First-principles data

According to DFT (PBEsol), CrVSb2 (space group P-3m1) has an atomic volume of 19.5 A^3/atom.
According to DFT (r2SCAN), YRe2 (space group P63/mmc) has an atomic volume of 18.5 A^3/atom.
At the vdW-DF-C09 level, SnZnO2 (space group P4mm) shows an atomic volume of 15.7 A^3/atom.
At the PET-OMat-S (machine-learned potential) level, ordered Sn0.2Si0.3Ge0.5 (space group R3m) shows an atomic volume of 25.0 A^3/atom.
At the r2SCAN+SOC level, KCdSb (space group P4/nmm) shows an atomic volume of 32.2 A^3/atom.
According to DFT (PBE), Ni3Cu3Al2 (space group R-3m) has an atomic volume of 11.9 A^3/atom.
At the PBE+U level, Tl2Cr3VO8 (space group R-3m) shows an atomic volume of 13.0 A^3/atom.
At the DFT (PBEsol) level, NiAs-type AlP (space group P63/mmc) (+1% biaxial strain in the (0001) plane) shows an atomic volume of 16.1 A^3/atom.
According to PBE+D3(BJ), HfSnSe4 (space group P-3m1) (under biaxial strain of -0.8% in the (0001) plane) has an atomic volume of 24.7 A^3/atom.
At the DFT (PBEsol) level, hexagonal MoSi2 (ε_[1-100] = +0.8%, uniaxial) shows an atomic volume of 13.3 A^3/atom. Experimentally, unstrained MoSi2 (I4/mmm) has a volume of 13.42 Å³/atom (diffraction).
According to PET-OMat-S (machine-learned potential), ordered Sn0.25Si0.25Ge0.5 (space group R3m) has an atomic volume of 25.8 A^3/atom.
At the DFT (PBEsol) level, GaIn5N6 (space group P3m1) shows an atomic volume of 14.8 A^3/atom.